Computed values

Calculations on PtBi2 in C2/m, no. 12 with r2SCAN+rVV10 yield a volume per atom of 25.5 Å³/atom. Measurements on PtBi2 (Pa-3) find a volume of 25.09 Å³/atom (diffraction).
Calculations on MnFeS2 in P-42c, no. 112 with r2SCAN meta-GGA yield a theoretical density of 3.62 g cm⁻³, an energy relative to competing phases of 30 meV atom⁻¹ and a cohesive energy of 4.26 eV per atom.
Calculations on Li5BO4 in Pbca, no. 61 with HSE06 hybrid DFT yield a computed minimum direct band gap of 7.61 eV.
With r2SCAN meta-GGA, we obtain for RaLa2U2O10 in R-3m a bulk modulus B_0 of 149 GPa.
With r2SCAN with spin-orbit coupling, we obtain for Cs2NiAs2 in Cmcm, no. 63 (temperature: 300, doping: 20) a conductivity effective mass at an electron concentration of 10²⁰ cm⁻³ and 300 K of 0.90 m₀, a maximum n-type power factor at 300 K (τ = 10 fs) of 14.3 μW/(cm K²), an n-type PF_max (best axis, 300 K, τ = 10 fs) of 28.3 μW/(cm K²), a p-type conductivity mass at 300 K and a doping level of 10²⁰ cm⁻³ of 4.01 m₀, a power factor S²σ at optimal hole doping at 300 K for a relaxation time of 10 fs of 8.8 μW/(cm K²) and a p-type PF_max (best axis, 300 K, τ = 10 fs) of 26.2 μW/(cm K²).
Calculations on Ca2Pd7Zn10 in R3m, no. 160 with r2SCAN meta-GGA yield a computed E_gap of 0.00 eV.
With r2SCAN+U, we obtain for K2FeAlO4 in Pc, no. 7 a theoretical density of 3.04 g cm⁻³.
Calculations on LiVF3 in R3c, no. 161 with r2SCAN+U yield a computed minimum direct band gap of 2.69 eV.
Calculations on CsRbSe3 in Cmc21, no. 36 with HSE06 hybrid DFT yield a computed minimum direct band gap of 1.79 eV.
Calculations on RuZnP in P4/nmm, no. 129 with r2SCAN meta-GGA yield a total magnetic moment per atom of 0.00 μB per atom.
Calculations on CsBiSc2Se6 in Cm with HSE06+D3 yield a total magnetic moment per atom of 0.00 μB per atom.
With r2SCAN+rVV10, we obtain for Li2BaSnS4 in I-42m, no. 121 a theoretical density of 3.51 g cm⁻³, an energy relative to competing phases of -35 meV atom⁻¹ and a cohesive energy of 4.12 eV per atom. In experiments on it, the density is 3.52 g/cm³ (tetragonal, calculated from X-ray cell).